When rhombohedral SrAl2HfO6 in R32 is calculated with PBEsol (remark: doubtful), the hole mass (harmonic mean over directions) is 1.032 m_e. When monoclinic cuprous aluminum tetrachloride in P2/m (uniaxially strained by +1.2% along [100]) is calculated with PBE+D4 (remark: doubtful), the hole mass (harmonic mean over directions) is 4.429 m_e. We ran LAK on trigonal GaAlN2 in P3m1 (lattice fixed to that of InAlN2) and found that its hole mass (harmonic mean over directions) is 0.588 m_e. We ran AM05 on hexagonal Sr3ReH7 in P6_3/mmc (uniaxially strained by +1.5% along [0001]) and found that its hole mass (harmonic mean over directions) is 2.240 m_e. We ran PBE on monoclinic ZrSiC2 in Cm (at p = 1.5 GPa) and found that its hole mass (harmonic mean over directions) is 1.607 m_e. We ran PBE on monoclinic HfO2 in P21/c (-0.75% biaxial strain in the (001) plane) (remark: doubtful) and found that its hole mass (harmonic mean over directions) is 2.598 m_e. We ran GLLB-SC on W3MoS2Se6 in P3m1 (+1.6% biaxial strain in the (0001) plane) and found that its hole mass (harmonic mean over directions) is 0.985 m_e. We ran LAK on trigonal BaCa2Bi2 in P-3m1 and found that its hole mass (harmonic mean over directions) is 0.331 m_e. We ran PBE on beta-silicon nitride in P6_3/m (+1% isotropic strain within the (10-10) plane) and found that its hole mass (harmonic mean over directions) is 0.996 m_e, its energy relative to the unstrained cell is 2.940 meV/atom and its mean in-plane stress, positive in tension is 4.342 GPa. When Cd3SeTe2 in Imm2 (+2.25% biaxial strain in the (001) plane) is calculated with PBE, the hole mass (harmonic mean over directions) is 0.103 m_e, the energy relative to the unstrained cell is 4.157 meV/atom and the mean in-plane stress, positive in tension is 0.851 GPa. We ran PBEsol on orthorhombic SnGeTiSiO8 in Imm2 and found that its hole mass (harmonic mean over directions) is 1.552 m_e, its shear modulus (Hill average) is 121.4 GPa, its Young's modulus (Hill average) is 310.2 GPa, its Poisson's ratio (Hill average) is 0.277 and its longitudinal speed of sound in a polycrystal is 8.457 km/s. When hexagonal silica in P6_222 is calculated with TPSS (remark: doubtful), the hole mass (harmonic mean over directions) is 2.852 m_e. When BaSrTiSnO6 in Pmmm (+1.2% biaxial strain in the (100) plane) is calculated with LDA, the hole mass (harmonic mean over directions) is 1.070 m_e, the energy relative to the unstrained cell is 3.914 meV/atom and the mean in-plane stress, positive in tension is 4.304 GPa. We ran r2SCAN on monoclinic YLuSi2O7 in C2 (uniaxially strained by +1.6% along [001]) and found that its hole mass (harmonic mean over directions) is 2.774 m_e, its energy relative to the unstrained cell is 1.215 meV/atom and its uniaxial stress, positive in tension is 2.122 GPa. We ran PW91 on ScInN2 in P4/mmm (remark: doubtful) and found that its hole mass (harmonic mean over directions) is 0.525 m_e. We ran PBE on tetragonal PbZrO2Se in P4/mmm (at p = 3 GPa) and found that its hole mass (harmonic mean over directions) is 0.181 m_e. We ran PBEsol on monoclinic LaScTa2O8 in Cm (uniaxially strained by -1% along [100]) (remark: doubtful) and found that its hole mass (harmonic mean over directions) is 3.863 m_e. We ran PBE on NiWO4 in P2/c (+0.75% biaxial strain in the (001) plane) and found that its hole mass (harmonic mean over directions) is 2.482 m_e, its largest spin moment on one atom is 1.561 μB, its energy relative to the unstrained cell is 0.801 meV/atom and its mean in-plane stress, positive in tension is 1.890 GPa. Experimentally, NiWO4 (P2/c) has an ordered moment of 2.25 μB (for Ni, by neutron diffraction, on a single crystal). We ran GLLB-SC on Hf2GeSiO8 in Cmm2 (+1.8% shear strain between [001] and [100]) and found that its hole mass (harmonic mean over directions) is 2.261 m_e. We ran PBE on rock-salt rubidium bromide in Fm-3m (-1% isotropic strain within the (001) plane) and found that its hole mass (harmonic mean over directions) is 1.346 m_e. When a freestanding sheet of Hf2Se3S (uniaxial Δa/a_0 = +1.6% at fixed transverse dimensions, with a the shortest lattice vector) is calculated with PBE, the hole mass (harmonic mean over directions) is 0.205 m_e, the energy relative to the unstrained cell is 2.183 meV/atom and the uniaxial stress, positive in tension is 1.114 N/m. When monoclinic Sn3SiO8 in P2 is calculated with PBEsol (remark: doubtful), the hole mass (harmonic mean over directions) is 2.267 m_e. When cesium silver bismuth chloride double perovskite in Fm-3m (-3.6% isotropic strain within the (111) plane) is calculated with r2SCAN, the hole mass (harmonic mean over directions) is 0.416 m_e, the energy relative to the unstrained cell is 10.96 meV/atom and the mean in-plane stress, positive in tension is -1.523 GPa. When monoclinic Y2TaAsO8 in Cm (-3% isotropic strain within the (100) plane) is calculated with r2SCAN (remark: doubtful), the hole mass (harmonic mean over directions) is 3.571 m_e.